Simulation summary

half-Heusler LiInSi; DFT-r2SCAN; bulk elastic modulus 55 GPa
GaGe (R-3m), no spin; DFT-r2SCAN; D_calc 5.09 g/cm^3; cohesive energy Ec 3.20 eV/atom; total density of states (TDOS) at EF 0.402 per eV per atom
BaCdPbP2 (R-3m); DFT-r2SCAN; modulus of rigidity 26 GPa; Young modulus 64 GPa
Ti5Be2B8 (Amm2), temperature: 300; PET-OMAD, anharmonic (SCPH), on a structure that the potential relaxed and DFT didn't; static frequency of the softest supercell mode at 300 K from SCPH with an MLIP 146 cm⁻¹; static ω of the softest cell-doubling phonon (T = 300 K, SCPH, ML potential) 146 cm⁻¹; anharmonicity measure σ including zero-point motion at 300 K from SCPH with a machine-learned potential 0.16; vibrational free energy F_vib at T = 300 K (SCPH, ML potential) 86.8 meV per atom; dynamical stabilization temperature (SCPH, machine-learned potential) 0.0 K; anharmonicity score at 300 K for classical nuclei from SCPH with an ML potential 0.12
Li2SnO3 (C2/m); r2SCAN+rVV10; modulus of rigidity 62 GPa; Young modulus 154 GPa
ZnGa3GeP5 (C2221), temperature: 300; DFT-HSE06; BTE-predicted c-direction phonon thermal conductivity κph at 300 K in HSE06 59.98 W/(m K)
AlB2-type MgB2 (P6/mmm); DFT-r2SCAN; relative spread of the superconducting gap over the Fermi surface (r2SCAN, with any SOC correction) 181 %; London magnetic penetration depth of the defect-free crystal (r2SCAN plus any SOC correction) 36 nm; intrinsic coherence length ξ0 (r²SCAN, SOC-corrected where applicable) 49 nm; electron–phonon coupling constant times mean square phonon energy (r2SCAN, including any spin–orbit correction) 2929 meV²; logarithmic average phonon frequency ω_log in r2SCAN, including any spin-orbit correction 61.4 meV
LiLuO2 (P3m1); DFT-r2SCAN; bulk elastic modulus 103 GPa
Cu2SiTe3 (Cmc21), temperature: 300; Boltzmann equation in r2SCAN+rVV10; Tr(κL)/3 at 300 K from DFT (r2SCAN) and the Boltzmann transport equation 7.57 W/(m K); lattice thermal conductivity along the least conductive direction at 300 K (BTE, r2SCAN) 7.12 W/(m K); highest-to-lowest directional ratio of lattice thermal conductivity κl at 300 K obtained by solving the BTE with r2SCAN force constants 1.11; mean relative phonon linewidth at 300 K (BTE, r2SCAN) 1.13 %; fraction of the phonon thermal conductivity carried by interband tunneling at 300 K (r2SCAN BTE) 1.00 %
CaRu4B4 (P42/n); DFT-PBEsol; E_form -0.37 eV/atom
Fe5TiO8 (R-3m); DFT-r2SCAN; total magnetic moment per atom 0.17 μ_B/atom
wollastonite-1A (CaSiO3); DFT-r2SCAN; D_calc 2.91 g/cm^3; energy above the convex hull of competing phases -28 meV per atom; cohesive energy Ec 6.33 eV/atom; vs expt.: density 2.92 g/cm³ (wollastonite (triclinic), 293 K)
aleksite (PbBi2Te2S2) (R-3m); HSE06 with spin-orbit coupling; SOC-included electronic gap at the HSE06 level 0.35 eV; E_inv (HSE06, negative for inverted bands) -0.35 eV; topologically nontrivial band gap calculated with HSE06 0.35 eV
inverse perovskite La3InO; DFT-r2SCAN; total magnetic moment per atom 0.00 μ_B/atom
Y6Bi5Te7 (C222), compare: mixture; DFT (LDA); V0 (LDA) 27.90 Å3/atom; formation energy in the local density approximation -1.124 eV/atom
PdPt3In4 (R3); r2SCAN+rVV10; E_form -0.56 eV/atom
HfO2 (Pbca); r2SCAN, from the elastic constants; polycrystalline longitudinal sound velocity 6.03 km s⁻¹; polycrystalline transverse sound velocity 3.26 km s⁻¹; θD from the elastic constants Cij 476 K; vs expt.: HfO2 (P21/c): Debye temperature 484 K (polycrystal, from elastic constants, from sonic-resonance elastic moduli)
Na4Au2O (P4/nmm); DFT-r2SCAN; E_form -0.70 eV/atom
Li2AlBTe4 (I-4); B3LYP; calculated minimum direct band gap 3.34 eV; calculated SOC-corrected band gap 2.92 eV; D_calc 4.21 g/cm^3; energy above the convex hull of competing phases 107 meV per atom
Cs2CdSnTe4 (C2/c); DFT-HSE06; calculated E_gap 1.42 eV
CrTaO4 (Pmc21); r2SCAN+U; D_calc 6.90 g/cm^3; energy above the convex hull of competing phases 97 meV per atom
Rh6Sn5Bi (P31m); phonons alone in r2SCAN, at 300 K; electron MFP at 300 K from r²SCAN 9.3 nm
V3NiB5 (Cmcm); DFT-r2SCAN; E_form -0.72 eV/atom
BaO3 (Aea2), (010) facet; DFT-r2SCAN; surface energy σ 0.41 J m⁻²
Pb2ScSbO6 (R3), (02-21) surface; DFT-r2SCAN; surface energy σ 1.09 J m⁻²
GeSeS (P21/c); DFT-HSE06; calculated minimum direct band gap 2.67 eV
KGaO2 (Pna21); r2SCAN, of the electrons alone, at long wavelengths; birefringence Δn 0.022; optical refractive index 1.711
Mg5Al6O14 (P-1); a fit to the RPA's screening (on r2SCAN's bands); inverse screening length 1.45 Å⁻¹
ZnZr6S4 (Cmcm); DFT-r2SCAN; D_calc 5.97 g/cm^3; energy above the convex hull of competing phases 86 meV per atom; cohesive energy Ec 5.64 eV/atom; total density of states (TDOS) at EF 0.53 per eV per atom
Y16Cu2P8S7 (P-3m1); DFT-r2SCAN; photon-energy span of the optically clear window above the lowest-lying plasmon mode 0.00 eV; width of the photon-energy range with indefinite permittivity 0.00 eV; chroma C* 22; CIELAB lightness 44; a* (redness/greenness) -3; CIE b* -22
Ca2Hf2N3 (R-3m), spin-orbit: if heavy; Ziman's formula (on r2SCAN's electron-phonon coupling, with PBEsol's spin-orbit correction); temperature coefficient of the phonon-limited resistivity at 300 K (r2SCAN, with any spin-orbit correction) 0.417 % per K
AlBAs2 (I-42d); DFT-HSE06; calculated E_gap 1.46 eV